Formula; Symmetry; System; Method; Remark; Calculated minimum vertical band gap [eV]; lab value
BiSb3SeTe5; Cm, No. 8; under biaxial strain of -2.4% in the (100) plane; PBE+D3(BJ); doubtful: the gap is so narrow that the bands may be crossed or inverted; 0.132; -
Ge2SiN4; Pm, No. 6; uniaxially strained by +2% along [010], zero transverse strain; HSE06@PBE; -; 4.554; -
CsLiTa2O6; Fm-3m, No. 225; P = 2.5 GPa; GGA-PBE; -; 2.225; -
ordered Ge0.5Si0.5O2; P-6m2, No. 187; -; HSE; -; 6.210; -
Ge2Sb2Te5; Cm, No. 8; +3% uniaxial deformation along [001]; LDA (VWN); -; 0.178; unstrained Ge2Sb2Te5 (alloy, P-3m1): optical gap = 0.5 eV (optical absorption edge)
cubic LaAlO3; Pm-3m, No. 221; +1.5% uniaxial deformation along [110]; PBE0@PBE; -; 5.864; unstrained LaAlO3 (R-3c): band gap = 5.6 eV (single crystal, optical measurement)
ordered Si0.625Ge0.375; P-43m, No. 215; P = 0.5 GPa; HSE; -; 1.033; -
LiScS2; R-3m; -3% biaxial strain in the (0001) plane; HSE; -; 3.565; -